When Mn2Ni4MgSi in No. 166 is calculated with SevenNet-l3i5 (machine-learned potential), the cell volume per atom is 12.1 Å3/atom.
We ran PET-OMAD-S (machine-learned potential) on InGaSb2 in P3m1 (at 1.5 GPa) and found that its cell volume per atom is 30.5 Å3/atom.
When ZnCdHfGeO6 in R3 (+0.75% biaxial strain in the (0001) plane) is calculated with GGA-PBE, the cell volume per atom is 11.5 Å3/atom.
We ran GFN1-xTB (tight binding) on ordered Ga0.75Al0.25As in No. 1 (Cm order with 42% unlike pairs) and found that its cell volume per atom is 23.4 Å3/atom.
We ran PW91 on AuCu2AsSe4 in No. 111 and found that its cell volume per atom is 24.0 Å3/atom.
When ordered Ga0.125Al0.875P in No. 6 (+2% uniaxial strain along [010]) is calculated with PET-MAD-S 1.6 (machine-learned potential), the cell volume per atom is 20.8 Å3/atom.
When Ca3MnO4 in C2/m (+0.5% biaxial strain in the (010) plane) is calculated with rigid-ion Morse (force field), the cell volume per atom is 13.1 Å3/atom.
In experiments on unstrained BP (F-43m), the volume is 11.68 Å³/atom (diffraction). We ran GGA-PBEsol on zinc-blende BP (+3% biaxial strain in the (001) plane) and found that its cell volume per atom is 12.1 Å3/atom.
We ran DFT-LDA on GaAl2N3 in No. 71 (+1.6% uniaxial strain along [100]) and found that its cell volume per atom is 8.6 Å3/atom.
When CdMnSSe in No. 156 (spins alternating (0001) planes) is calculated with GGA-PBE, the cell volume per atom is 25.9 Å3/atom.
We ran PET-OMat-S (machine-learned potential) on RhAl3 in No. 187 and found that its cell volume per atom is 15.5 Å3/atom.
In the lab, Sc2O3 (Ia-3) at ambient pressure shows a volume of 11.89 Å³/atom (296 K, diffraction). When Sc2O3 in R-3c (at 4 GPa) is calculated with rigid-ion Morse (force field), the cell volume per atom is 11.5 Å3/atom.
Measurements on unstrained SrNbO3 (Pnma) find a volume of 13.07 Å³/atom (diffraction). We ran GGA-PBEsol on cubic SrNbO3 (-1.5% biaxial strain in the (110) plane) and found that its cell volume per atom is 12.8 Å3/atom.
When TiGe2O6 in C2 (-1.5% uniaxial strain along [001]) is calculated with rigid-ion Morse (force field), the cell volume per atom is 17.3 Å3/atom.
We ran SevenNet-0 (machine-learned potential) on Re2MoO9 in Cmmm and found that its cell volume per atom is 15.1 Å3/atom.
We ran PBE+D3 on ZnSnN2 in No. 187 and found that its cell volume per atom is 15.3 Å3/atom.
When Cd2ZnSe3 in No. 156 (-0.75% biaxial strain in the (11-20) plane) is calculated with GGA-PBEsol, the cell volume per atom is 26.1 Å3/atom.
When Mg3CdZn2Te6 in No. 156 is calculated with PET-OMat-S (machine-learned potential), the cell volume per atom is 33.2 Å3/atom.
We ran PET-OMAD-S (machine-learned potential) on Cd2MgBr6 in No. 164 and found that its cell volume per atom is 28.0 Å3/atom.
When SnGe2SeTe2 in No. 164 is calculated with PET-OMat-S (machine-learned potential), the cell volume per atom is 27.3 Å3/atom.
When HfTi4Se10 in P-3m1 (-1.2% biaxial strain in the (0001) plane) is calculated with PBE+D3(BJ), the cell volume per atom is 20.8 Å3/atom.
We ran PET-OMat-S (machine-learned potential) on ordered Hf0.25Zr0.75O2 in No. 166 and found that its cell volume per atom is 11.1 Å3/atom.
When Fe4Co5Pt in No. 65 is calculated with EAM (force field), the cell volume per atom is 11.6 Å3/atom.
In experiments on Mg2GeO4 (Fd-3m), the volume is 10.01 Å³/atom (diffraction). When Mg2GeO4 in Fd-3m is calculated with PET-OMAD-S (machine-learned potential), the cell volume per atom is 10.1 Å3/atom.